{"compound": "Cu2ThGe2", "space_group": "I4/mmm, tetragonal", "system": "(103) face", "method": "r2SCAN", "WF [eV]": 3.80}
{"compound": "Zn2SiO4", "space_group": "I-42d, tetragonal", "experimental value": "Zn2SiO4 (R-3): volume 12.42 Å³/atom (diffraction)", "method": "r2SCAN", "volume per atom [Å³/atom]": 11.3}
{"compound": "AgNb3", "space_group": "Pm-3n, cubic", "method": "r2SCAN", "remark": "the magnetic order is undecided", "maximum local magnetic moment [Bohr magnetons]": 0.14, "saturation magnetization [T]": 0.12, "Fermi-level spin polarization magnitude [%]": 11, "energetic preference for ferromagnetism over the lowest-lying alternative ordering [meV per magnetic atom]": 3.2}
{"compound": "pseudobrookite TiFe2O5", "system": "pair: Fe Ti", "method": "a learned potential, in random cells that it relaxed and DFT didn't", "chemical ordering energy from an ML potential on its own optimized structures, without DFT reoptimization [meV atom⁻¹]": 0.0}
{"compound": "NiPSe", "space_group": "P213, cubic", "method": "r2SCAN", "bulk modulus [GPa]": 118}
{"compound": "γ-ZnCl2", "experimental value": "ZnCl2 (low-pressure phase): bulk modulus 15.1 GPa", "method": "r2SCAN+rVV10", "bulk modulus [GPa]": 21}
{"compound": "Fe2Pd7", "space_group": "C2/m", "method": "r2SCAN", "bulk modulus [GPa]": 180}
{"compound": "NH4Cd2F5", "space_group": "Pmmn, orthorhombic", "method": "r2SCAN+rVV10", "shear modulus of elasticity [GPa]": 24, "elastic modulus (E) [GPa]": 66}
{"compound": "CdAgCsS2", "space_group": "Cccm, orthorhombic", "method": "r2SCAN+rVV10", "volume per atom [Å³/atom]": 27.7}
{"compound": "Rh2Ga3As4", "space_group": "P-4m2", "system": "no spin", "method": "r2SCAN+rVV10", "calculated Eg [eV]": 0.00}
{"compound": "Li2Mg2Hf3B10", "space_group": "P3m1", "method": "r2SCAN", "shear modulus of elasticity [GPa]": 81, "elastic modulus (E) [GPa]": 190}
{"compound": "CsTa26S4", "space_group": "P4/mmm", "method": "r2SCAN", "volume per atom [Å³/atom]": 19.4}
{"compound": "Ga3Zn5Th8Si10", "space_group": "P3m1, trigonal", "method": "r2SCAN", "mass density [g/cm³]": 8.15, "E_compound − E_competing phases [meV atom⁻¹]": 35, "cohesive energy [eV per atom]": 4.83, "N(EF) [per eV per atom]": 0.47}
{"compound": "TiHf3RbN5", "space_group": "P3m1, trigonal", "method": "r2SCAN", "volume per atom [Å³/atom]": 12.9}
{"compound": "HfNi4Zn", "space_group": "F-43m", "method": "r2SCAN", "mass density [g/cm³]": 10.64, "E_compound − E_competing phases [meV atom⁻¹]": 21, "cohesive energy [eV per atom]": 4.81, "N(EF) [per eV per atom]": 0.69}
{"compound": "BeLi2SiSe4", "space_group": "I-4, tetragonal", "method": "r2SCAN, averaged at 300 K, over all directions", "average hole effective mass [m_e]": 0.73}